Calculated properties

crystal; space group; system; functional; remark; result; experiment
montroydite (HgO); Pnma; -2.4% biaxial strain in the (010) plane, other dimensions held; LDA; doubtful: it relaxed to a cell whose proportions differ from the given one's by over 8%; theoretical minimum direct energy gap 0.869 eV; -
Ag2CdSiS2Se2; C2, monoclinic; +1.6% [010] uniaxial strain; HSE; -; "theoretical minimum direct energy gap 1.841 eV; mh* (harmonic average over directions) 1.026 m_e; E(ε) − E(0) 0.595 meV atom⁻¹; uniaxial stress (+ tensile, − compressive) 0.514 GPa"; -
Tl3AsSe3; R3m, rhombohedral; +2.25% [1-100] uniaxial strain; GW (G₀W₀@PBEsol); -; theoretical minimum direct energy gap 0.926 eV; unstrained Tl3AsSe3 (R3m): band gap 1.3 eV
NaBiSn2O6; P4/mmm, tetragonal; -; LDA; -; theoretical minimum direct energy gap 2.741 eV; -
ZnInGaSe3Te; P1, triclinic; +1.2% [100] uniaxial strain; GGA-PBEsol; -; theoretical minimum direct energy gap 1.012 eV; -
Zn3Be2S4Se; I-4m2; -; r²SCAN; -; theoretical minimum direct energy gap 3.360 eV; -
C4H5F3O3; P-1, triclinic; -; TPSSh; -; theoretical minimum direct energy gap 6.360 eV; -
Pb7Se3Te4; R3m; -; HSE; -; theoretical minimum direct energy gap 0.976 eV; -
Mg2GeO4; I4/mmm; -; MS0; -; theoretical minimum direct energy gap 3.909 eV; Mg2GeO4 (spinel, Fd-3m): optical gap 5.1 eV (film, spectroscopic ellipsometry)
Cd2Ti2SnO8; C2/m, monoclinic; -; LC-ωPBE; -; theoretical minimum direct energy gap 10.07 eV; -
SrAu2O2; I41/amd, tetragonal; -; HSE; -; theoretical minimum direct energy gap 2.425 eV; -
ordered HgBeSe0.5Te1.5; P3m1, trigonal; -; HSE; -; theoretical minimum direct energy gap 0.448 eV; -
ordered HfPtS1.5Se2.5; P3m1, trigonal; P = 2 GPa; HSE06+D3(BJ); -; theoretical minimum direct energy gap 1.479 eV; -
NaB6C; Amm2, orthorhombic; -; WC; -; theoretical minimum direct energy gap 1.573 eV; -
Pb4Sn3Se2Te5; R3m, rhombohedral; -1.5% equibiaxial strain in (0001); r²SCAN; -; theoretical minimum direct energy gap 0.571 eV; -
SrNa2S2; I4/mmm; -; GGA-PBEsol; -; theoretical minimum direct energy gap 2.212 eV; -
InGaZnO4; R3m, rhombohedral; +1.5% [11-20]/[1-100] shear strain; r²SCAN; -; theoretical minimum direct energy gap 1.699 eV; unstrained InGaZnO4 (R-3m): band gap 3.27 eV (powder, optical gap)
Rb2LiAsF6; Fm-3m, cubic; -3.6% [001] uniaxial strain; TASK; -; theoretical minimum direct energy gap 6.119 eV; -
Te2BiAsCl2; Cm, monoclinic; -; PBEsol+D3(BJ); -; theoretical minimum direct energy gap 0.850 eV; -
CN6O; Pnma, orthorhombic; +2.25% equibiaxial strain in (001); r2SCAN0; -; theoretical minimum direct energy gap 5.864 eV; -
Ta4Os2NiPdSn4; I-4, tetragonal; +3% equibiaxial strain in (001); r2SCAN0+SOC; -; theoretical minimum direct energy gap 1.926 eV; -
Al2Ga2S5Se; C2; -; HSE; -; "theoretical minimum direct energy gap 2.347 eV; mh* (harmonic average over directions) 0.616 m_e"; -
C7Cl9N; Fdd2; -; M11; -; theoretical minimum direct energy gap 9.333 eV; -
Ca2NiN2; C2/m, monoclinic; -1% [010] uniaxial strain; HSE; doubtful; theoretical minimum direct energy gap 0.652 eV; -